First-principles data

When a neutral vacant gold site (VAu) (site 2 of 3) in Sr2Au4AgSn3 in P-4m2, No. 115 (supercell of 30 atoms) is calculated with DFT (PBEsol), the D(E) averaged from about 0.4 eV below to about 0.4 eV above EF is 0.421 states/eV per atom. We ran DFT (LDA) on the (11-20) surface of 1T-PdSe2 in P-3m1 (9.4 Å film) (remark: doubtful: it includes the strain energy of another functional's geometry) and found that its surface energy σ is 0.8 J/m2. When IrCuZnGa(100) surface in I-4m2, No. 119 (d_slab = 5.7 Å) is calculated with DFT (r2SCAN), the work function is 4.6 eV. We ran PET-OMat-S (machine-learned potential) on a neutral interstitial nitrogen atom (N_{i}) in Ca2Pt3Zn in R-3m, No. 166 (24-atom supercell, elemental reference states) and found that its E_form is 1.8 eV. When a molybdenum-on-silicon substitution (MoSi) in cubic perovskite strontium metasilicate (1/8 substitution) is calculated with mBEEF, the total spin magnetic moment of the cell is 2 μB. When a neutral copper-on-antimony antisite (CuSb) (5-fold site) in BaPdCuSb2 in P4/nmm, No. 129 (supercell of 30 atoms) is calculated with DFT (LDA), the D(E) averaged from about 0.4 eV below to about 0.4 eV above EF is 0.417 states/eV per atom. We ran DFT (LDA) on Tl2Cu2HfS4 in C2/m, No. 12 (remark: doubtful: it includes the strain energy of another functional's geometry) and found that its E_form is -0.8 eV atom⁻¹. We ran DFT (r2SCAN) on HfZrSn(100) surface in P4/nmm, No. 129 (d_slab = 4.1 Å) and found that its work function is 3.7 eV. We ran rev-vdW-DF2 on Sc2Ga3AlN6(100) surface in C2/m, No. 12 (d_slab = 13.6 Å) and found that its conduction band minimum below the vacuum level is 3.4 eV. When Mn2Fe5Co(11-20) surface in R3m, No. 160 (d_slab = 4.8 Å) is calculated with DFT (PBEsol) (remark: doubtful), the mean distance to the closest neighbouring atom is 2.344 Å, the film thickness t from the outermost nuclear positions is 3.996 Å and the shortest interatomic distance is 2.305 Å. When a (100) thin film of NbRh5 (thickness ~8 Å, Hf replacing the outermost Nb atoms) is calculated with rev-vdW-DF2, the D(E) averaged from about 0.2 eV below to about 0.2 eV above EF is 1.359 states/eV per atom. When a sheet of SrO4Cl2 in Ccce (1 layer) is calculated with r²SCAN+D3(BJ), the VBM depth below vacuum is 5.0 eV. When Pd6CuZn2(100) surface in Fmmm, No. 69 (d_slab = 4.0 Å) is calculated with DFT (r2SCAN), the D(E) averaged from about 0.2 eV below to about 0.2 eV above EF is 0.698 states/eV per atom. We ran DFT (r2SCAN) on NbMo2Rh in Ama2, No. 40 and found that its a-axis length is 5.006 Å, its lattice parameter b is 7.145 Å, its lattice parameter c is 7.073 Å, its ρ_calc is 10.18 g/cc, its mean distance to the closest neighbouring atom is 2.571 Å and its mean nearest-neighbour (NN) distance of rhodium for a coordination number of 12 is 2.808 Å. When Se substituting for Te in CuSbTe in P213 (1 in 8) is calculated with DFT (PBEsol), the substitution energy E_sub is -0.2 eV. When Cd2ZnTe3(010) surface in Cc, No. 9 (d_slab = 13.5 Å) is calculated with WC, the VBM depth below vacuum is 5.3 eV. When the (101) surface of HfTa5Mo4 in P4/mmm (6.3 Å film) is calculated with hybrid DFT (HSE06), the D(E) averaged from about 0.2 eV below to about 0.2 eV above EF is 0.869 states/eV per atom. We ran DFT (r2SCAN) on the (010) surface of GdF3 in Pnma (10.4 Å film) and found that its net magnetization is 1.8 μB per atom. When the (001) surface of PtCu2 in I41/amd (5.6 Å film) is calculated with HSE12s, the D(E) averaged from about 0.2 eV below to about 0.2 eV above EF is 0.246 states/eV per atom. When a nickel-on-platinum substitution (NiPt) in LuPtAs in P63/mmc, No. 194 (1/12 substitution) is calculated with DFT (r2SCAN), the D(E) averaged from about 0.4 eV below to about 0.4 eV above EF is 0.247 states/eV per atom. We ran hybrid DFT (HSE06) on the (100) surface of InGa2Al2P5 in I-4m2 (5.9 Å film) and found that its calculated bandgap is 0.8 eV. We ran DFT (PBEsol) on the (101) surface of La4Sc in I4/mmm (7.2 Å film) and found that its calculated bandgap is 0.0 eV. We ran r²SCAN+D3(BJ)-ATM on a neutral vacant tin site (VSn) (site 1 of 2) in Zr2Sn3S10 in P-3m1, No. 164 (supercell of 45 atoms) and found that its calculated energy gap between occupied and unoccupied states is 0.131 eV. We ran SevenNet-0 (machine-learned potential) on Nb2V4MoMn in Cmmm, No. 65 and found that its Voigt–Reuss–Hill shear modulus is 26.07 GPa, its Young's modulus (Voigt–Reuss–Hill average) is 74.93 GPa, its highest phonon frequency at q = 0 for the cell used in the calculation is 242.3 1/cm, its mixing energy relative to Nb6MoMn and V6MoMn in the Cmmm structure is 4.294 meV atom⁻¹, its Voigt-Reuss-Hill Poisson ratio ν_VRH is 0.437 and its aggregate compressional wave velocity VP is 5.485 km/s. When Mg3PdZn in C2/m, No. 12 is calculated with DFT (PBEsol), the bulk elastic modulus is 62 GPa. We ran r²SCAN0 on Pt substituting for Mg in MgO2 in Pa-3 (12.5% Pt) (remark: doubtful: the cells may differ in a second way, such as a distortion that only some of them made, so their differences needn't come from the stated change) and found that its calculated widest band gap in the vicinity of the Fermi level is 3.205 eV and its calculated energy gap between occupied and unoccupied states is 3.205 eV. In experiments on MgO2 (Pa-3), the optical gap is 4.41 eV (nanostructure, UV-Vis absorption). When a neutral interstitial boron atom (B_{i}) in Mg3Pt3In2 in P63/mcm, No. 193 (32-atom supercell, elemental reference states) is calculated with MACE-MPA-0 (machine-learned potential), the E_form is 0.9 eV. When Mn2CoNi3Au2N in Fmm2, No. 42 is calculated with hybrid DFT (HSE06), the net magnetization is 1.4 μB per atom. When MnCo5Ga6(001) surface in Immm, No. 71 (d_slab = 12.0 Å) is calculated with DFT (r2SCAN), the net magnetization is 0.7 μB per atom. When a rhodium-on-silicon substitution (RhSi) in orthorhombic silicon disulfide (10% Rh-doped) is calculated with r²SCAN+rVV10, the total spin magnetic moment of the cell is 1 μB and the maximum atom-resolved spin moment is 0.480 μB. We ran DFT (r2SCAN) on SnGe5Se3TeS2 in Cm (remark: doubtful: it includes the strain energy of another functional's geometry) and found that its E_form is -0.2 eV atom⁻¹. We ran DFT (PBEsol) on CoPdSi4(11-20) surface in R-3m, No. 166 (d_slab = 7.7 Å) and found that its D(E) averaged from about 0.2 eV below to about 0.2 eV above EF is 0.412 states/eV per atom.